Crystal	Space group	Case	measured	Functional	Calculated E<sub>g</sub>^dir [eV]
Sn<sub>2</sub>PtS<sub>2</sub>Se<sub>4</sub>	-	freestanding sheet, +0.8% biaxial strain in its plane	-	GGA-PBEsol	1.247
wurtzite InP	-	-	InP (P63mc): band gap 1.42 eV (nanostructure, 300 K, photoluminescence)	HSE06 hybrid DFT	1.397
MgInAlO4	R3m	-	-	r²SCAN0	5.657
Pb<sub>3</sub>ZrTi<sub>2</sub>O<sub>9</sub>	Pm	+1.6% uniaxial strain along [001]	-	r²SCAN+rVV10	2.607
Sb<sub>2</sub>AlP<sub>2</sub>As	Cm	on the lattice of Sb2GaP2As	-	PBE+D3(BJ)	0.528
Cs<sub>2</sub>ZrWCl<sub>6</sub>	P-3m1	-	-	r2SCAN meta-GGA	0.482
ZnN<sub>4</sub>H<sub>8</sub>Br<sub>2</sub>	C2/m	-	-	r2SCAN meta-GGA	5.095
BaCa7Zn4S12	Pm	-	-	HSE06@PBE	3.485
t-HfO<sub>2</sub>	-	-1% biaxial strain in the (001) plane	unstrained HfO2 (phase not stated): smallest direct gap 5.9 eV	GGA-PBE	4.784
ordered ZnS<sub>0.5</sub>Se<sub>0.5</sub>	P-4m2	-	-	RPBE+D3	1.750
TiSn<sub>3</sub>S<sub>3</sub>Se<sub>5</sub>	P3m1	-	-	r²SCAN+rVV10	0.608
smithsonite (ZnCO3)	R-3c	+3% biaxial strain in the (10-10) plane, other dimensions held	-	HSE06@PBE	6.060
Y<sub>3</sub>TlZnP<sub>4</sub>	P-43m	+0.8% biaxial strain in the (001) plane	-	GGA-PBEsol	1.702
LaH<sub>2</sub>F	P6/mmm	-	-	DFT-LDA	1.778
CaMgRb<sub>2</sub>F<sub>6</sub>	Fm-3m	-	-	GGA-PBEsol	6.581
CdS	R3m	started as R3m (form 2)	CdS (P63mc): band gap 2.42 eV (bulk)	GGA-PBE	1.062
WZ GaAs	-	+4.5% shear strain between [11-20] and [1-100]	unstrained GaAs (zincblende, F-43m): band gap 1.42 eV (300 K, spectroscopic ellipsometry)	rSCAN	0.742
ordered Hf<sub>0.25</sub>Zr<sub>0.75</sub>Se<sub>2</sub>	P-3m1	+1.5% biaxial strain in the (0001) plane, other dimensions held	-	HSEsol	0.844
InAl<sub>5</sub>N<sub>6</sub>	Cm	-1.5% uniaxial strain along [100]	-	GGA-PBEsol	2.543
ordered Cd<sub>0.25</sub>Zn<sub>0.75</sub>O	Cm	+1.5% biaxial strain in the (001) plane	Cd0.25Zn0.75O (alloy, P63mc): band gap 2.46 eV (film, near-band-edge luminescence)	GGA-PBE	0.295
Pb<sub>2</sub>HfTiO<sub>6</sub>	Pmm2	+1.6% biaxial strain in the (001) plane, other dimensions held	-	GGA-PBE	2.370
TiO<sub>2</sub>	P4<sub>2</sub>/nmc	-	TiO2 (anatase, I41/amd): smallest direct gap 3.98 eV (experiment quoted from earlier work)	BLYP	2.518
Se	P3121	+1.5% biaxial strain in the (0001) plane	unstrained Se (P3221): smallest direct gap 1.95 eV (at an unstated temperature)	AM05	0.630
ordered GaTe₀.₂₅S₀.₂₅Se₀.₅	-	two-dimensional (2D) nanosheet	-	r2SCAN meta-GGA	1.910
GaBP<sub>2</sub>	P3m1	+1.6% biaxial strain in the (0001) plane	-	GW (G₀W₀@LDA)	1.625
CdZnSn2O6	R3	+0.5% biaxial strain in the (0001) plane	-	PBE0@PBE	3.406
BaSrTi<sub>2</sub>O<sub>6</sub>	R3m	-	BaSrTi2O6 (alloy, Pm-3m): smallest direct gap 3.96 eV (film, optical transmittance)	r2SCAN meta-GGA	2.643
Ba3Ti2SnO9	Cmm2	-1.2% uniaxial strain along [010]	-	GGA-PBE	2.463
BaCaRe<sub>2</sub>H<sub>18</sub>	P-3m1	+3.6% uniaxial strain along [0001]	-	HSE06 hybrid DFT	4.691
LiZnPO4	I-4	-	-	LDA+U	5.093
W<sub>2</sub>MoSi<sub>6</sub>	C222	-	-	HSEsol	1.029
pyrite-type CdS2	Pa-3	-	-	HSE06@PBE	2.252